Calculated properties

HSE06+D3(BJ) gives SrPbSiGeO6 in #47 (+3% biaxial strain in the (001) plane) (remark: doubtful: the step to a band edge, which was taken from another method's bands, may not hold here) a theoretical smallest direct gap of 2.045 eV.
GFN1-xTB (tight binding) predicts that a 2D slab of tungsten molybdenum sulfide WMoS4 has a theoretical smallest direct gap of 1.755 eV.
DFT (PBEsol) predicts that Mg4SnGeSi2O12 in P1 has a theoretical smallest direct gap of 2.924 eV.
HSE06@PBE gives wurtzite ZnO in P63mc (+2% uniaxial strain along [1-100]) a theoretical smallest direct gap of 2.643 eV. In the lab, unstrained ZnO (wurtzite, P63mc) shows a band gap of 3.35 eV (300 K, direct).
PBE0@PBE predicts that wurtzite silicon carbide (+1% biaxial strain in the (0001) plane, other dimensions held) has a theoretical smallest direct gap of 5.563 eV. In the lab, unstrained SiC (3C, F-43m) shows a smallest direct gap of 6.0 eV (298 K).
DFT (PBEsol) gives ZrO2 (zirconium oxide) in #29 (-1.5% biaxial strain in the (001) plane) a theoretical smallest direct gap of 3.866 eV. In experiments on unstrained ZrO2 (monoclinic, P21/c), the smallest direct gap is 5.3 eV (electron energy loss spectroscopy).
DFT (LDA) gives cubic perovskite cesium cadmium fluoride in #221 (-2.4% biaxial strain in the (001) plane) a theoretical smallest direct gap of 4.665 eV.
DFT (PBE) gives thortveitite (Sc2Si2O7) in C2/m (+1% biaxial strain in the (001) plane) a theoretical smallest direct gap of 4.474 eV.
DFT (LDA) predicts that Cu2ScAlO4 in P-6m2 (+3% biaxial strain in the (11-20) plane) has a theoretical smallest direct gap of 2.051 eV.
hybrid DFT (HSE06) predicts that the barium titanium lead oxide Ba2TiPbO6 in #225 has a theoretical smallest direct gap of 2.972 eV.
PBE+D3(BJ) predicts that beta-GaS in P63/mmc (+1.5% uniaxial strain along [1-100]) has a theoretical smallest direct gap of 1.532 eV. In the lab, unstrained GaS (P63/mmc) shows a smallest direct gap of 2.92 eV (modulated reflectance at room temperature).
GLLB-SC predicts that ε-iron monosilicide (+1.6% biaxial strain in the (001) plane) has a theoretical smallest direct gap of 0.362 eV. In the lab, unstrained FeSi (P213) shows a smallest direct gap of 0.08 eV (single crystal, 4.2 K, infrared reflectivity and THz spectroscopy).